formula; symmetry; case; experimental value; method; result
AsBiLu2; R-3m; (0001) plane strained biaxially by +2.4%; -; HSE; "average DOS within approximately ±0.2 eV of the Fermi level 0.102 states/eV per atom; strain energy 11.16 meV atom⁻¹; average in-plane stress (tensile positive) 2.738 GPa"
Mo5Nb; P2/m; -; -; r²SCAN; average volume per atom 16.0 Å³ per atom
CsRb3Cl8; Cm; -; -; GGA-PBEsol; compression modulus 13 GPa
PbS2Sr; R-3m; -; -; GW (G₀W₀@PBE); theoretical smallest direct gap 2.494 eV
HfSnO4; Pmn21; -; -; DSH; theoretical smallest direct gap 3.459 eV
Ta2NbAsB2; Amm2; -; -; HSE; theoretical energy band gap 0.00 eV
CsSeTeY; R3m; -; -; r²SCAN; E_f -1.82 eV atom⁻¹
Li2YAlSeS3; Pm; -; -; AM05; theoretical energy band gap 1.32 eV
B2TiZr; Amm2; -; -; GGA-PBEsol; E_f -0.77 eV atom⁻¹
Pb3S4Se2Sn3; P3m1; +2% strain along the [0001] axis, no transverse cell relaxation; -; r²SCAN; "mean NN distance 2.869 angstrom; minimum first-shell distance around Pb 2.865 angstrom; distance from lead to the furthest atom in its first coordination sphere 3.191 angstrom"
AgAlHfPd; F-43m; -; -; PET-OMAD-S (machine-learned potential); E_f -0.49 eV atom⁻¹
Li2O; Fm-3m; -; volume 8.19 Å³/atom (diffraction); PET-OMAD-S (machine-learned potential); average volume per atom 8.0 Å³ per atom
PbCdSe2; R3m; -; -; r2SCAN+rVV10; E_f -0.60 eV atom⁻¹
NbPd; Pmma; -; -; GGA-PBEsol; lowest ω_opt(Γ) (< 0 if imaginary) 73.48 cm^-1
FeCo3Ga4; P4/mmm; -; -; LDA; largest local magnetic moment (spin contribution) 1.583 μB
wurtzite SZn; -; shear strain of +4.5% between the [1-100] and [0001] directions; -; HSE; lowest ω_opt(Γ) (< 0 if imaginary) 72.53 cm^-1